Simulation summary

Calculations on the (211) surface of Sc4FeAl3 [Im-3m] with r2SCAN meta-GGA yield a surface energy per unit area of 1.60 J m⁻².
Calculations on monoclinic Tl2Sn2S5 [No. 15] with r2SCAN+rVV10 yield a volume per atom of 26.0 Å^3/atom. Measurements on it find a volume of 25.97 Å³/atom (diffraction).
Calculations on ZnInAsSe [R3m] with phonons at Γ and the response to a field (r2SCAN) yield a static dielectric constant used in AMSET of 12.7 and an effective polar optical phonon energy of 27 meV.
Calculations on monoclinic In2V2O7 [No. 12] with an independent-particle absorption spectrum (r2SCAN, shifted to HSE06's gap) yield a static birefringence Δn (IPA) of 0.917, a polarization-dependent absorption edge shift of 0.24 eV, a zero-frequency IPA refractive index n(0) of 2.36, an independent-particle electronic dielectric constant of 5.59, a maximum theoretical power conversion efficiency (PCE) of a solar absorber layer 50 nm thick of 12.2 % and a computed absorption onset relative to the band gap of 0.19 eV.
With r2SCAN meta-GGA, we obtain for monoclinic Sc8C2N3 [No. 12] an E_form of -1.13 eV atom⁻¹.
With r2SCAN meta-GGA, we obtain for the (11-20) face of trigonal MgZn4Te5 [No. 156] an ionisation energy of 5.59 eV.
Calculations on the (110) surface of ScCoNiSi3 [I4/mmm] (no spin) with r2SCAN meta-GGA yield a work function Φ of 4.28 eV.
With r2SCAN meta-GGA, we obtain for Th6IrSn2 [P-62m] a volume per atom of 29.4 Å^3/atom.
With r2SCAN meta-GGA, we obtain for YRh2Si [Fm-3m] a volume per atom of 16.1 Å^3/atom.
With r2SCAN meta-GGA, we obtain for orthorhombic MnGaAl [No. 38] a crystallographic density Dx of 5.16 g/cm3, an energy above the lowest-energy combination of other phases of 59 meV per atom, an atomisation energy per atom of 3.39 eV atom⁻¹ and a DOS at the Fermi level of 0.43 per eV per atom.
With r2SCAN, with independent particles, we obtain for PdAuSe4 [P2/m] a 193 nm k value of the film of 1.63 and a Re(ñ) of the film at 193 nm of 1.53.
With r2SCAN meta-GGA, we obtain for hexagonal Ni3InGe2 [No. 191] an ωp,mid/ωp,max (principal values) of 0.50, a solar absorptance αs (flat surface) of 41 %, a luminous transmittance in daylight (10 nm film) of 35 %, a −Re(ε)/Im(ε) at a wavelength of 633 nm of 0.42, a reflectance at 633 nm of 62 % and a 633 nm reflectivity contrast between light polarizations of 20 points.
With r2SCAN meta-GGA, we obtain for SrGa3Ge [I4mm] a modulus of rigidity of 22 GPa and a Young's modulus of 59 GPa.
Calculations on cubic Bi12ZrO20 [No. 197] with r2SCANh yield a total magnetic moment per atom of 0.00 μ_B/atom.
With DD-RSH-CAM with spin-orbit coupling, we obtain for orthorhombic Sc2SeO6 [No. 19] a computed band-gap energy of 6.17 eV.
Calculations on Sc4ZnS2 [Cmcm] with isotropic Eliashberg theory in r2SCAN yield an isotropic Eliashberg Tc (r2SCAN, SOC-corrected where applicable) of 1.2 K.